First-principles data

| crystal | symmetry | case | theory | remark | result | experimental value |
|---|---|---|---|---|---|---|
| tetragonal CrPd2Ag | P4/mmm | P = 16 GPa | rVV10 | - | magnetization M 0.84 μB/atom | - |
| 1T-HfS2 | - | - | r2SCAN+D3(BJ) | - | computed VBM–CBM gap 1.36 eV | band gap 1.96 eV (1T octahedral layered) |
| tetragonal CBrN | I4mm | P = 4 GPa | HSE06+D3 | - | computed direct band gap 5.370 eV | - |
| tetragonal Pd5PbAs | P4/mmm | biaxially strained by -2.4% in the (001) plane | HSEsol | - | computed VBM–CBM gap 0.00 eV | - |
| In2Ge2O7 | Fd-3m | +2.4% uniaxial strain along [110] | PET-OMat-S (machine-learned potential) | - | E_strained − E_unstrained 3.286 meV atom⁻¹; longitudinal stress in uniaxial tension (+) or compression (−) 3.905 GPa | - |
| Ti2Nb3CrN6 | P3m1 | - | MACE-MPA-0 (machine-learned potential) | - | G_VRH 111.3 GPa; isotropic Young's modulus in the Voigt–Reuss–Hill (VRH) scheme 295.0 GPa; elastic tensor component C11 433.8 GPa; elastic tensor component C12 191.4 GPa; elastic tensor component C13 233.4 GPa; elastic tensor component C33 347.8 GPa | - |
| rhombohedral PbTl2MoWO8 | R3m | - | HSE06+BSE | - | binding energy E_b of the lowest-energy direct exciton 0.839 eV; E_opt (first bright exciton) 3.856 eV; refractive index n at 589 nm with electron-hole interaction 2.305 | - |
| orthorhombic SrCaPb2Te4 | Imma | - | HSE06 | - | computed VBM–CBM gap 2.44 eV | - |
| triclinic C10H24Cu2N4O8 | P-1 | P = 4 GPa | TPSS | not the ground state | largest local magnetic moment (spin contribution) 0.000 Bohr magnetons | - |
| monoclinic C12F8N4S2 | C2/m | P = 3 GPa | MACE-MPA-0+D3(BJ) (machine-learned potential) | - | average volume per atom 11.9 Å³ per atom | - |
| orthorhombic SrV2O4 | Cmcm | - | optPBE-vdW | doubtful: it includes the strain energy of another functional's geometry | heat of formation -2.63 eV/atom | - |
| anti-CdI2-type Ta2C | - | biaxially strained by -4.5% in the (10-10) plane | v2-sregTM | - | density of states N(E) averaged over approximately E_F ± 0.2 eV 0.224 states/eV per atom | - |
| AlB2-type CrB2 | P6/mmm | (0001) biaxial strain, ε_∥ = +2%, ε_⊥ = 0 | HSEsol | doubtful | E_strained − E_unstrained 14.54 meV atom⁻¹; mean in-plane stress σ_∥ (positive = tensile) 14.07 GPa | - |
| cubic ZnIr2Ge | Fm-3m | - | HSE06 | - | density of states N(E) averaged over approximately E_F ± 0.2 eV 0.157 states/eV per atom | - |
| InGaCrAlO6 | R3 | spins up-up-down | HSE06 | - | largest local magnetic moment (spin contribution) 2.427 Bohr magnetons; ΔE relative to the FM-initialised state -0.375 meV per Cr atom | - |
| hexagonal Ti4AuAsP2 | P-6m2 | - | LDA | - | density of states N(E) averaged over approximately E_F ± 0.2 eV 0.839 states/eV per atom | - |
| MnFeSe2 | P-4m2 | +1.5% uniaxial strain along [001] | rev-vdW-DF2 | - | density of states N(E) averaged over approximately E_F ± 0.2 eV 0.854 states/eV per atom; Fermi-surface average of v_F 2.400 10⁵ m/s; degree of spin polarisation around E_F 8.03 %; largest local magnetic moment (spin contribution) 1.717 Bohr magnetons; E_strained − E_unstrained 0.427 meV atom⁻¹; longitudinal stress in uniaxial tension (+) or compression (−) 0.558 GPa | - |
| tetragonal MgCu2SiTe4 | I-42m | - | r²SCAN | - | electron effective mass 0.34 m_0 | - |
| PdPt6 | C2/m | - | EAM (force field) | - | softest optical mode frequency at q = 0 (negative if unstable) 64.95 cm^-1 | - |
| Zr4GaB | P4/mcc | at 5 GPa | r²SCAN | - | density of states N(E) averaged over approximately E_F ± 0.4 eV 0.935 states/eV per atom | - |
| RhGa2 | Fm-3m | - | GGA-PBEsol | - | elastic tensor component C44 29.60 GPa; Poisson's ratio (Hill) 0.416; isotropic aggregate V_P 4.527 km/s; speed of sound (shear waves, polycrystal) 1.714 km/s; Θ_D (elastic) 227.3 K | - |
| K3NiO2 | P42/mnm | -1% biaxial strain in the (110) plane | GGA-PBEsol | doubtful: the average over energy may be far from the value at the Fermi level itself, and can even change the other way | density of states N(E) averaged over approximately E_F ± 0.4 eV 0.470 states/eV per atom | - |
| tetragonal Mn3FePd2 | P4/mmm | - | MACE-MPA-0 (machine-learned potential) | - | softest optical mode frequency at q = 0 (negative if unstable) 90.93 cm^-1 | - |
| tetragonal RbCuMnTe2 | I-4m2 | -1.2% uniaxial deformation along [001] | SCAN+rVV10 | - | magnetization M 1.00 μB/atom | - |